Calculated properties

1. γ-TiAl, -1.5% biaxial strain parallel to (001): EAM (force field) energy relative to the unstrained cell 4.554 meV/atom, mean in-plane stress, positive in tension -2.992 GPa
2. tetragonal NiPtCu₂ (I4/mmm): r2SCAN (remark: doubtful) density of states within about 0.2 eV of the Fermi level 0.908 states/eV per atom
3. cubic Mo₃Ag (Pm3̄m): r2SCAN elastic Debye temperature 393.1 K
4. tetragonal TiNbWAl₅ (P4/mmm): r2SCAN formation energy -0.27 eV/atom
5. orthorhombic TaMo (Cmmm): PBEsol volume 16.4 Å³/atom
6. KI (Fm-3m): PBEsol density 3.237 g/cm³, mean distance to the nearest neighbour 3.492 Å, lattice constant a 6.984 Å, mean distance from the K site to its 6 nearest neighbours 3.492 Å [experimental value: density 3.13 g/cm³ (cubic, specific gravity), a = 7.07 Å (rock-salt, 298 K)]
7. tetragonal Ta₂Si (I4/mcm): LDA density of states within about 0.2 eV of the Fermi level 0.560 states/eV per atom
8. half-Heusler TiCoAs (F4̄3m): PBEsol (remark: without LO-TO splitting) highest zone-center phonon 294 cm-1
9. trigonal TaMoC₂ (P3̄m1): PET-OMAD-S (machine-learned potential) volume 10.8 Å³/atom
10. cubic VFeBi (F4̄3m): LDA electron effective mass 0.53 m_e
11. A15 Mo₃Ge: PBEsol formation energy -0.20 eV/atom [experimental value: formation enthalpy -21 kJ/mol, or -0.0544 eV/atom]
12. rhombohedral Al4C3 (R-3m), at 4 GPa: HSE06 computed smallest direct gap 2.938 eV
13. bcc Ba, external pressure of 1.5 GPa: PBEsol bulk modulus 13 GPa [experimental value: Ba (bcc, Im-3m) at ambient pressure: bulk modulus 10.3 GPa]
14. tetragonal BaCu₂Se₂ (I4/mmm), -0.5% biaxial strain parallel to (001): r2SCAN+SOC computed band gap 0.63 eV [experimental value: unstrained BaCu2Se2 (Pnma): band gap 1.63 eV (diffuse reflectance)]
15. Na2HgO2 (I4/mmm), at 7.5 GPa: HSE06@PBE computed band gap 2.77 eV
16. trigonal CoCuAl₃ (P3m1): SevenNet-0 (machine-learned potential) lowest optical phonon at the zone centre (negative if imaginary) 121.0 cm⁻¹